Simulation summary

GAM run on NbIr3 (No. 194) finished: volume = 14.9 Å^3/atom [expt.: NbIr3 (Pm-3m): volume = 14.75 Å³/atom (diffraction)]
hybrid DFT (HSE06) run on Sr2PbSnO6 (P21/c), at 12 GPa finished: theoretical electronic band gap = 2.95 eV
DFT (PBEsol) run on MgScPtCu (F-43m) (remark: without LO-TO splitting) finished: ω_max(Γ) = 287 cm^-1
SCAN+rVV10 run on SbInF6 (R-3) (remark: doubtful) finished: harmonic average of the effective mass of holes over crystal directions = 1.791 mₑ
DFT (PBEsol) run on ScInN2 (No. 38) finished: electron band mass = 0.35 mₑ
hybrid DFT (HSE06) run on PdIn2 (I4/mcm) finished: K0 = 83 GPa
DFT (LDA) run on CuAgAl2Se2Te2 (No. 1) (remark: doubtful: it includes the strain energy of another functional's geometry) finished: formation energy from the elements = -0.42 eV/atom
DFT (r2SCAN) run on AgNi3AuSn (No. 160) finished: formation energy from the elements = 0.14 eV/atom
vdW-DF-C09 run on Sr3CaS4 (Cmmm) finished: formation energy from the elements = -2.48 eV/atom
DFT (r2SCAN) run on Rb2CdZnBi2 (No. 187) finished: density ρ = 5.532 g/cm3, average nearest-neighbour interatomic distance = 3.184 Å, a = 4.864 Å, c-axis length = 11.23 Å, average distance from the Bi site to its 3 nearest neighbors = 2.808 Å
hybrid DFT (HSE06) run on B1 yttrium mononitride finished: a = 4.882 Å, density ρ = 5.876 g/cm3, average nearest-neighbour interatomic distance = 2.441 Å, shortest Y–neighbor distance in the first coordination shell = 2.441 Å, maximum distance from Y to its first-shell neighbors = 2.441 Å [expt.: a = 4.877 Å (NaCl type, 296 K), density = 5.89 g/cm³ (X-ray density)]
DFT (r2SCAN) run on Rh6CuNiAl4 (No. 139), ε_biax = -0.75% in the (100) plane finished: density of states within about 0.4 eV of the Fermi energy = 0.499 states/eV per atom, spin polarization around the Fermi energy = -25.80 %, maximum site-projected spin moment = 1.151 μ_B, energy relative to the unstrained structure = 1.904 meV atom⁻¹, avg. in-plane stress (+ = tension) = -3.178 GPa
DFT (PBEsol) run on Cd6S5Te (No. 156) finished: volume = 26.1 Å^3/atom
PET-OMAD-S (machine-learned potential) run on In2Ga4Sb5P (Cm) finished: formation energy from the elements = -0.11 eV/atom
TPSS run on Sc3N2S (No. 71) (remark: doubtful: it includes the strain energy of another functional's geometry) finished: formation energy from the elements = -1.90 eV/atom
r2SCANh run on InGaN2 (No. 166), +1.6% equibiaxial strain in (10-10), other strain components zero finished: theoretical direct band gap = 1.591 eV [expt.: In0.5Ga0.5N (alloy, wurtzite, P63mc): band gap = 1.75 eV (film, 295 K, optical absorption)]
DFT (r2SCAN) run on Mo3AlNi2 (P3m1) finished: theoretical electronic band gap = 0.00 eV
DFT (PBEsol) run on VAu (No. 129) finished: density of states within about 0.2 eV of the Fermi energy = 1.172 states/eV per atom, ⟨vF⟩ = 2.401 10⁵ m/s, spin polarization around the Fermi energy = 10.64 %, G_VRH = 43.49 GPa, Young's modulus (Voigt–Reuss–Hill average) = 121.3 GPa, elastic stiffness constant C11 = 217.3 GPa
WC run on AlSc2In (No. 63), lattice fixed to that of MgSc2In finished: theoretical electronic band gap = 0.00 eV
hybrid DFT (HSE06) run on MnFe2ZnN (No. 123), ε_biax = +1% in the (110) plane finished: theoretical electronic band gap = 0.00 eV
MACE-MPA-0 (machine-learned potential) run on ZrHfZn4 (No. 216) finished: polycrystalline longitudinal elastic wave velocity vl = 4.425 km/s, vt (polycrystal) = 2.473 km/s, ΘD (elastic) = 321.2 K
PET-OMat-S (machine-learned potential) run on ZnPbBi2 (I-42d), on the lattice of ZnSnBi2 (remark: without LO-TO splitting) finished: ω_max(Γ) = 168 cm^-1
PET-OMAD-S (machine-learned potential) run on CaMgSe2 (P-4m2) finished: ΔE_mix vs. F-43m MgSe and F-43m CaSe = 24.32 meV atom⁻¹
DFT (r2SCAN) run on TeSePtS6 (No. 8) (remark: doubtful: it includes the strain energy of another functional's geometry) finished: formation energy from the elements = -0.01 eV/atom